NbMoAs2 in P-6m2, +2.4% shear strain between [1-100] and [11-20] by DFT-PBE -> average DOS within approximately ±0.2 eV of the Fermi level 0.702 states/eV per atom
Nb1 Se4 Sn1, 2D sheet by DFT-PBE -> average DOS within approximately ±0.2 eV of the Fermi level 0.489 states/eV per atom
hexagonal Bi1 Li6 P1 in P-6m2, -1.5% biaxial strain in the (0001) plane by PBE0 -> computed smallest valence-to-conduction band gap at the same k-point 2.307 eV
cubic strontium titanium trioxide in Pm-3m by DFT (LDA) -> Hill shear modulus 128.8 GPa, modulus of elasticity (Hill average) 318.4 GPa, elastic stiffness c11 386.3 GPa, elastic stiffness c12 108.1 GPa, elastic stiffness c44 122.4 GPa [observed: shear modulus 117 GPa (perovskite, isotropic aggregate), Young's modulus 267 GPa, C11 318.1 GPa (cubic, single crystal), C12 102.5 GPa (single crystal, 293 K, ultrasonic), C44 125 GPa (cubic perovskite, resonant ultrasound spectroscopy)]
Sn2C3 in R3m by rev-vdW-DF2 -> average DOS within approximately ±0.2 eV of the Fermi level 0.171 states/eV per atom
AgBC in P63/mmc by DFT-PBEsol -> average DOS within approximately ±0.2 eV of the Fermi level 0.146 states/eV per atom
monoclinic ordered Ta0.5Nb0.5P in Pc, -0.75% biaxial strain in the (001) plane by DFT-PBEsol -> longest Nb bond length in the first coordination shell 2.514 Å, strain perpendicular to the (001) plane 0.657 %
tetragonal Al2 Ga1 P4 Sc1 in P4/mmm, +3% biaxial strain in the (001) plane, other dimensions held by MS2 -> average DOS within approximately ±0.2 eV of the Fermi level 0.274 states/eV per atom
rhombohedral C5 W1 Zr4 in R-3m, +2.4% uniaxial strain along [0001] by CHGNet 0.3.0 (machine-learned potential) -> V/N 12.6 Å^3/atom
monoclinic Ag2 Ni1 Sn1 in Pm, +0.75% biaxial strain in the (001) plane by PW91 -> V/N 17.6 Å^3/atom
monoclinic ordered CoCuAl0.5Ga0.5As in Pm, -1.2% biaxial strain in the (100) plane by DFT (r2SCAN) -> average DOS within approximately ±0.2 eV of the Fermi level 0.386 states/eV per atom
tetragonal Mn1 Na1 P1 in P4/nmm by DFT-PBEsol -> elastic stiffness c13 24.55 GPa, elastic stiffness c33 49.73 GPa, elastic stiffness c44 34.36 GPa, maximum local spin moment 1.323 μB, VRH Poisson's ratio 0.217, polycrystalline P-wave velocity 5.057 km s⁻¹ [observed: ordered moment 3.63 μB (for Mn, at 15 K, by neutron diffraction)]
tetragonal Li2 O1 Se1 Zn1 in P4/mmm by PBE0 -> computed band gap 1.87 eV
GST-124, 2D sheet by HSE06@PBE (remark: doubtful) -> valence band maximum below the vacuum level 4.70 eV
face-centered cubic gold by EAM (force field) -> bulk modulus B_0 167 GPa [observed: bulk modulus 167 GPa (fcc, 298 K)]
tetragonal ordered MgS0.5Te0.5 in P-4m2 by HSE06@PBE -> computed band gap 2.41 eV
Al2Rh in P4/mmm, +2.25% shear strain between [100] and [001] by DFT-PBE -> mean nearest-neighbour (NN) spacing 2.534 Å, minimum first-shell distance around Al 2.525 Å, longest Al bond length in the first coordination shell 3.016 Å
orthorhombic Co2 Fe1 Ga1 in Cmmm by DFT (r2SCAN) (remark: doubtful) -> average DOS within approximately ±0.2 eV of the Fermi level 0.364 states/eV per atom, electron spin polarization in an energy window around E_F 0.61 %
trigonal Mg3 N6 Si2 Sn1 in P31m, +2% biaxial strain in the (11-20) plane by PET-OMAD-S (machine-learned potential) -> E(ε) − E(0) 7.715 meV per atom, direction-averaged in-plane stress σ_ip (positive for tension) 5.180 GPa
monoclinic Sc2 Se5 Sn2 in Cm by AM05 -> hole effective mass (harmonic mean over directions) 0.515 m0
tetragonal C3 Hf2 Zr1 in I4/mmm by DFT-PBE -> average DOS within approximately ±0.2 eV of the Fermi level 0.136 states/eV per atom
Pb3HfZr2O9 in P4/mmm by DFT-PBE -> density 8.564 g/cm3, mean nearest-neighbour (NN) spacing 2.256 Å, unit cell dimension a 4.175 Å, c-axis lattice parameter 12.53 Å, average Pb-site bond length (12 nearest neighbors) 2.953 Å
NbNiSi in F-43m by AM05 (remark: without LO-TO splitting) -> highest optical phonon frequency at Γ 315 cm⁻¹
rhombohedral ordered In0.5Al0.5P0.5As0.5 in R3m, -1% biaxial strain in the (0001) plane by GFN1-xTB (tight binding) -> E(ε) − E(0) 1.589 meV per atom, direction-averaged in-plane stress σ_ip (positive for tension) -1.042 GPa